collapsed tetragonal CaFe2As2 (I4/mmm): theory against experiment

Lattice constant c: calculated: GGA-PBEsol 10.2 Å | experiment: 11.701 Å (powder X-ray diffraction); 11.664 Å (tetragonal ThCr2Si2-type, 300 K, diffraction); 11.73 Å; 11.74 Å (tetragonal ThCr2Si2-type, single crystal, 300 K, single-crystal neutron diffraction)
Lattice constant a: calculated: GGA-PBEsol 3.936 Å | experiment: 3.885 Å (tetragonal ThCr2Si2 type, 300 K, diffraction); 3.879 Å (tetragonal ThCr2Si2-type, single crystal, 300 K, single-crystal neutron diffraction); 3.912 Å (tetragonal ThCr2Si2-type, single crystal, quoted from earlier experiment); 3.88 Å (tetragonal ThCr2Si2-type, single crystal, 300 K)
Plasma energy: calculated: GGA-PBEsol 3.187 eV | experiment: 1.86 eV (single crystal, in the basal plane, 300 K, ab-plane reflectance)
Debye temperature: calculated: PET-OMAD-S (machine-learned potential) 411.5 K; GGA-PBEsol 427.9 K | experiment: 267 K (single crystal, calorimetric, relaxation calorimetry)